Simulation summary

PBEsol predicts that Ag<sub>Pt</sub> in HfPtSi in Pnma, orthorhombic (25% Ag) has a length of lattice vector a of 6.529 Å, a cell parameter along the b axis of 3.894 Å, a c-axis lattice parameter of 7.534 Å, an average bond length at the dopant site (12 nearest neighbors) of 2.843 Å and a ΔV/V (per-atom volumes) of 1.359 %.
PBE gives Br<sub>Te</sub> in ordered MgTe<sub>0.5</sub>Se<sub>0.5</sub> in P-4m2, tetragonal (1 in 8) a length of lattice vector a of 4.406 Å, a c-axis lattice parameter of 6.270 Å, an average bond length at the dopant site (4 nearest neighbors) of 2.819 Å and a ΔV/V (per-atom volumes) of -0.324 %.
LDA gives Cu substituting for Hg (next to 2 Se and 2 Te) in Hg4SSe2Te in Amm2 (6.25% Cu) a length of lattice vector a of 4.261 Å, a cell parameter along the b axis of 8.581 Å, a c-axis lattice parameter of 12.21 Å, an average bond length at the dopant site (4 nearest neighbors) of 2.405 Å and a ΔV/V (per-atom volumes) of -2.514 %.
rVV10 gives PbSnO<sub>2</sub> in I-4m2, tetragonal a length of lattice vector a of 7.943 Å and a c-axis lattice parameter of 10.01 Å.
r2SCAN predicts that ordered In0.25Ga0.25Al0.5N in #111 has a length of lattice vector a of 4.558 Å and a c-axis lattice parameter of 4.554 Å.
r2SCAN predicts that ordered Ge<sub>1.5</sub>Si<sub>1.5</sub>N<sub>4</sub> in Pm, monoclinic has a length of lattice vector a of 7.810 Å, a cell parameter along the b axis of 2.993 Å and a c-axis lattice parameter of 7.838 Å.
Experiment gives NbN (P-6m2) a = 2.95, c = 2.772 Å (WC type, N-deficient, NbN0.80-NbN0.90). PBEsol gives WC-type NbN a length of lattice vector a of 2.933 Å and a c-axis lattice parameter of 2.856 Å.
PBEsol predicts that SnSi<sub>13</sub> in Cm, monoclinic has a length of lattice vector a of 6.741 Å, a cell parameter along the b axis of 3.892 Å and a c-axis lattice parameter of 22.45 Å.
r2SCAN gives Br substituting for Se in CdHg2SeTe2 in P3m1 (1 in 4) a length of lattice vector a of 4.608 Å, a c-axis lattice parameter of 11.17 Å, an average bond length at the dopant site (4 nearest neighbors) of 3.064 Å and a ΔV/V (per-atom volumes) of 2.862 %.
rev-vdW-DF2 gives ordered W<sub>0.75</sub>Mo<sub>0.25</sub>Te<sub>2</sub> in Pmm2, orthorhombic a length of lattice vector a of 3.536 Å, a cell parameter along the b axis of 14.10 Å and a c-axis lattice parameter of 6.125 Å.
Experimentally, SrTiO3 (I4/mcm) has a = 5.507, c = 7.796 Å (50 K). Experimentally, SrTiO3 (Pm-3m) has a density of 5.122 g/cm³ (293 K). PBE predicts that tetragonal SrTiO<sub>3</sub> in I4/mcm, tetragonal has a length of lattice vector a of 5.555 Å, a c-axis lattice parameter of 7.893 Å, a mass per unit volume of 5.003 g/cm^3, a mean nearest-neighbour (NN) spacing of 2.111 Å and a min. internuclear distance of 1.972 Å.
PBEsol gives Sc4In3AlN8 in Cm a length of lattice vector a of 20.71 Å, a cell parameter along the b axis of 3.190 Å, a c-axis lattice parameter of 5.530 Å, a mass per unit volume of 6.052 g/cm^3, a mean nearest-neighbour (NN) spacing of 2.205 Å and an angle β between the conventional lattice vectors a and c of 95.01 deg.
PBE gives SiGe in Pmma a length of lattice vector a of 3.965 Å, a cell parameter along the b axis of 3.974 Å and a c-axis lattice parameter of 5.606 Å.
PBE gives F<sub>O</sub> in ZnO (1 in 18) a length of lattice vector a of 3.296 Å, a c-axis lattice parameter of 5.334 Å, an average bond length at the dopant site (4 nearest neighbors) of 2.214 Å and a ΔV/V (per-atom volumes) of 1.778 %.
PBE predicts that Zn<sub>Ge</sub> in ordered Sn<sub>0.5</sub>Ge<sub>0.5</sub> in Fmmm, orthorhombic (under +3% of biaxial strain in the (001) plane, 10% Zn) has a length of lattice vector a of 5.647 Å, a cell parameter along the b axis of 6.284 Å, a c-axis lattice parameter of 10.96 Å and a ΔV/V (per-atom volumes) of -1.360 %.
PBE gives fluorite-type Al<sub>2</sub>Cu a length of lattice vector a of 5.786 Å.
PBEsol predicts that CsHgF<sub>3</sub> in P4/mmm, tetragonal (under -1.2% of biaxial strain in the (001) plane) has a length of lattice vector a of 4.524 Å and a c-axis lattice parameter of 4.621 Å.
r2SCAN predicts that TiAgZn<sub>3</sub>P<sub>4</sub> in P-43m, cubic has a length of lattice vector a of 5.624 Å.
LDA predicts that Co<sub>Ti</sub> in Sr<sub>2</sub>TiNbO<sub>6</sub> in P4/mmm, tetragonal (1 in 4) has a length of lattice vector a of 5.530 Å, a c-axis lattice parameter of 3.941 Å, an average bond length at the dopant site (6 nearest neighbors) of 2.000 Å and a ΔV/V (per-atom volumes) of -0.138 %.
PBEsol gives Hf<sub>Sc</sub> in KScO<sub>2</sub> in R-3m, rhombohedral (25% Hf) a length of lattice vector a of 3.206 Å, a c-axis lattice parameter of 18.21 Å, an average bond length at the dopant site (6 nearest neighbors) of 2.122 Å and a ΔV/V (per-atom volumes) of 0.829 %.
PBE+D3(BJ) predicts that Sc<sub>Hf</sub> (site 1 of 2) in Hf<sub>2</sub>ZrSSe<sub>5</sub> in P3m1, trigonal (1 in 14) has a length of lattice vector a of 3.707 Å, a c-axis lattice parameter of 17.94 Å, an average bond length at the dopant site (6 nearest neighbors) of 2.685 Å and a ΔV/V (per-atom volumes) of -0.679 %.
r2SCAN predicts that Ti<sub>2</sub>ZrCN<sub>2</sub> in I4mm, tetragonal has a length of lattice vector a of 3.109 Å, a c-axis lattice parameter of 13.34 Å, a mass per unit volume of 5.847 g/cm^3, a mean nearest-neighbour (NN) spacing of 2.115 Å and a min. internuclear distance of 2.055 Å.
r2SCAN predicts that P<sub>O</sub> (1-fold site) in MgV<sub>2</sub>O<sub>6</sub> in Amm2, orthorhombic (1 in 24) has a length of lattice vector a of 5.134 Å, a cell parameter along the b axis of 5.426 Å, a c-axis lattice parameter of 9.640 Å, an average nearest-neighbor distance at the doped site of 2.146 Å and a ΔV/V (per-atom volumes) of 0.665 %.
PBE gives a (11-20) film of Y2C (about 7 Å thick) a length of lattice vector a of 6.234 Å, a cell parameter along the b axis of 6.469 Å, a mean nearest-neighbour (NN) spacing of 2.291 Å and a distance between the outermost atomic planes of 5.372 Å.
Measurements on CsYCdSe3 (Cmcm) find a = 4.239, b = 15.819, c = 11.064 Å (153 K, diffraction, on the paper's own axes). r2SCAN predicts that CsYCdSe<sub>3</sub> in Cmcm, orthorhombic has a length of lattice vector a of 4.278 Å, a cell parameter along the b axis of 16.12 Å and a c-axis lattice parameter of 11.17 Å.
PBE predicts that Rh<sub>2</sub>CdPb<sub>3</sub> in Fmm2, orthorhombic has a length of lattice vector a of 5.863 Å, a cell parameter along the b axis of 9.596 Å, a c-axis lattice parameter of 9.412 Å, a mass per unit volume of 11.79 g/cm^3, a mean nearest-neighbour (NN) spacing of 2.879 Å and an average bond length from Pb to its 15 closest atoms of 3.360 Å.
PBEsol predicts that HfSn<sub>2</sub>GeO<sub>8</sub> in Immm, orthorhombic has a length of lattice vector a of 6.279 Å, a cell parameter along the b axis of 6.636 Å, a c-axis lattice parameter of 6.685 Å, a mass per unit volume of 7.350 g/cm^3, a mean nearest-neighbour (NN) spacing of 1.977 Å and an average bond length from Sn to its 6 closest atoms of 2.062 Å.
PBEsol gives MnCoP in P-62m a length of lattice vector a of 5.768 Å, a c-axis lattice parameter of 3.389 Å, a mass per unit volume of 7.389 g/cm^3, a mean nearest-neighbour (NN) spacing of 2.245 Å and an average bond length from Mn to its 11 closest atoms of 2.537 Å.
PBE+D3(BJ) predicts that CoSO in P3m1, trigonal has a length of lattice vector a of 3.016 Å, a c-axis lattice parameter of 4.494 Å, a mass per unit volume of 5.020 g/cm^3, a mean nearest-neighbour (NN) spacing of 2.030 Å and an average spacing between adjacent layers of 4.494 Å.
r2SCAN predicts that Ga<sub>Be</sub> in BeO in P4<sub>2</sub>/mnm, tetragonal (1 in 16) has a length of lattice vector a of 4.698 Å, a c-axis lattice parameter of 2.740 Å, an average bond length at the dopant site (4 nearest neighbors) of 1.970 Å and a ΔV/V (per-atom volumes) of 5.851 %.
PBE+D3(BJ) predicts that Hf<sub>2</sub>Sn<sub>2</sub>Se<sub>3</sub>S<sub>5</sub> in Cm, monoclinic has a length of lattice vector a of 13.03 Å, a cell parameter along the b axis of 7.352 Å, a c-axis lattice parameter of 5.878 Å, a mass per unit volume of 5.856 g/cm^3, a mean nearest-neighbour (NN) spacing of 2.582 Å and an angle β between the conventional lattice vectors a and c of 92.50 deg.
PBE gives Ru<sub>Co</sub> in CoCuAl<sub>2</sub> in P4/mmm, tetragonal (25% Ru) a length of lattice vector a of 2.919 Å, a c-axis lattice parameter of 5.979 Å, an average bond length at the dopant site (8 nearest neighbors) of 2.536 Å and a ΔV/V (per-atom volumes) of 1.861 %.